Computed values

Within MACE-MPA-0 (machine-learned potential), CoTiO3 (space group R-3, #148) is found to have a mean atomic volume of 11 Å3/atom. In experiments on it, the volume is 10.27 Å³/atom (diffraction). Within PBE+D3(BJ), InSbSeTe2 (space group R3m, #160) (remark: without LO-TO splitting) is found to have a highest optical phonon frequency at Γ of 171 1/cm. Within MACE-MPA-0 (machine-learned potential), Sc4AlInN6 (space group Cmmm) is found to have an enthalpy of formation of -1.4 eV/atom. Within HSE06@PBE, the Ba2AgSb(110) surface (space group Fm-3m, #225) (8.9 Å slab) (remark: doubtful: the step to a band edge, which was taken from another method's bands, may not hold here) is found to have a calculated band gap of 0.5 eV. A Sn atom occupying a Sb lattice site in LiCaSb (space group P4/nmm, #129) (ε_biaxial = +1%, strain plane (001) in the ordered-cell basis, doping level 1/8) was studied in PBEsol, where its cell parameter a equals 4.525 Å, its cell parameter along the c axis equals 7.247 Å, its average bond length at the dopant site (9 nearest neighbors) equals 3.060 Å and its volumetric strain based on volume per atom equals 0.617 %. Ca3MgSe4 (space group Pm-3m, #221) was studied in LDA, where its bulk modulus equals 57 GPa. Within PBE, a Zr atom occupying an In lattice site in InGaScSb3 (space group I4mm, #107) (sublattice concentration 1/5) is found to have a substitutional energy of -0.5 eV. The (001) surface of NaO3Cl (space group P21/m) (6.2 Å film) was studied in revTPSS, where its electron affinity χ equals 1.1 eV. Within PBEsol, Mo3TlSe3 (space group P63/m, #176) is found to have an enthalpy of formation of -0.5 eV/atom. Within LDA, a sheet of PbPTe3 is found to have an electron affinity χ of 4.4 eV. IrPtGeSi (space group P21/m) was studied in PBEsol, where its mean atomic volume equals 15 Å3/atom. Within PBEsol, the δ1-MoN(11-20) surface (5.7 Å slab) is found to have a surface energy γ of 2.2 J/m². the CdPb(11-20) surface (space group P-6m2, #187) (6.8 Å slab) was studied in WC (remark: doubtful), where its N(E) within ~0.2 eV of E_F equals 0.346 states/eV per atom. Bi2SSeTe (space group R3m, #160) was studied in PBE+D3(BJ), where its cell parameter a equals 4.167 Å, its cell parameter along the c axis equals 28.60 Å, its theoretical density equals 7.604 g/cm3, its average nearest-neighbour interatomic distance equals 2.945 Å and its mean spacing of neighbouring layers equals 9.534 Å. α-LiAlO2 was studied in PBEsol, where its mean atomic volume equals 8 Å3/atom. When LiAlO2 (P41212) is measured, the volume is 10.52 Å³/atom (diffraction). Within PBEsol, the (11-20) surface of YInTeSe (space group R3m) (4.2 Å film) is found to have an electron affinity χ of 3.4 eV.